First-principles data

With PET-OMat-S (machine-learned potential), we obtain for silver antimonate [Pm-3m, no. 221] an average volume per atom of 12.7 Å^3/atom. In experiments on AgSbO3 (Fd-3m), the volume is 13.44 Å³/atom (298 K, diffraction).
Calculations on YCd$_2$Si$_2$ [P-3m1, no. 164] with r2SCAN yield a calculated band gap of 0.00 eV.
With PET-OMat-S (machine-learned potential), we obtain for Zr2VRu3Si3 [Amm2] a bulk elastic modulus of 187 GPa.
With r2SCAN, we obtain for Ba$_3$Ti$_2$ZrO$_9$ [Cmmm, no. 65] ((001) plane strained biaxially by -0.8%) an elastic strain energy of 2.109 meV per atom and a mean in-plane normal stress in the tension-positive convention of -2.954 GPa.